crystal, space group, case, functional, remark, result, expt.
Sn12SrNa10, I-43m, "Pb_{Sn}, 1 in 24", SCAN+rVV10, doubtful: it includes the strain energy of another functional's geometry, energy of substitution 0.0 eV, -
InAl4AsP4, Imm2, -, r2SCANh, -, computed band gap 1.9 eV, -
MnSnAgTe3, -, "(001)-oriented film, about 9 Å thick (on the ordered crystal's own axes), with Se for the outermost Te", DFT (PBEsol), -, maximum local spin moment 3.868 Bohr magnetons, -
AuTe2Cl(010) surface, Cm, 6.0 Å film, vdW-DF2, doubtful: it includes the strain energy of another functional's geometry, surface energy per unit area 0.4 J m⁻², -
CoBaSO, P21/m, "La_{Ba}, 1 in 8", HSE06 hybrid DFT, -, computed widest gap in the density of states around EF 1.919 eV; computed HOMO-LUMO energy gap ΔEHL 1.919 eV; total magnetic moment per cell 1 Bohr magnetons; maximum local spin moment 2.475 Bohr magnetons, "undoped CoBaSO (Cmcm): band gap 1.3 eV (single crystal, 295 K, optical conductivity from reflectance)"
Cd3SeTe2, P-4m2, "I_{Te} (site 2 of 3), 1 in 8", HSE06 hybrid DFT, -, computed widest gap in the density of states around EF 1.081 eV; computed HOMO-LUMO energy gap ΔEHL 0.000 eV, -
Ag2GeSSe2, Cmc21, -, DFT-LDA, -, mean density of states in a window of roughly ±0.4 eV centred on EF 0.154 states/eV per atom, -
Ti7C2N5, R-3m, "P_{N} (site 3 of 3), 20% P", r2SCAN meta-GGA, -, a 3.059 angstrom; lattice parameter c 54.06 angstrom; mean distance between the dopant and its 6 nearest neighbours 2.504 angstrom; relative change in mean atomic volume 7.956 %, -
Pt2Ir(10-10) surface, P-3m1, 21.5 Å film, r2SCAN+SOC, -, work function φ 5.5 eV, -
Ga3Zn4Sr2Ge, C222, "neutral Ge_{Ga} (4-fold site), 30-atom cell", r2SCAN+D3(BJ), -, mean density of states in a window of roughly ±0.4 eV centred on EF 0.319 states/eV per atom, -
Al2InTi3(110) surface, P4/mmm, 8.1 Å film, r2SCAN meta-GGA, -, work function φ 4.1 eV, -
Cu2Sb-type MnAlGe, P4/nmm, "Co substituting for Al, 12.5% Co", DFT-LDA, -, mean density of states in a window of roughly ±0.4 eV centred on EF 0.491 states/eV per atom; electron spin polarization in an energy window around EF -2.86 %; total magnetic moment per cell 19.19 Bohr magnetons; maximum local spin moment 2.412 Bohr magnetons, -
TeSe3O8, C2, -, DFT (PBEsol), -, average electronic part of the relative permittivity 5.522; zero-frequency electronic refractive index (directional average) 2.350, -
Ga2ZnPt3Zr3, Amm2, -, PET-MAD-S 1.6 (machine-learned potential), -, bulk modulus B 158 GPa, -
NiMgF5, C2/c, "neutral O_{i}, 28-atom cell", r2SCAN meta-GGA, not the ground state, computed widest gap in the density of states around EF 0.380 eV; computed HOMO-LUMO energy gap ΔEHL 0.380 eV, -
wurtzite beryllium monoxide, P63mc, "P_{O}, 2.78% P", r2SCAN-L, -, total magnetic moment per cell 1 Bohr magnetons; maximum local spin moment 0.323 Bohr magnetons, -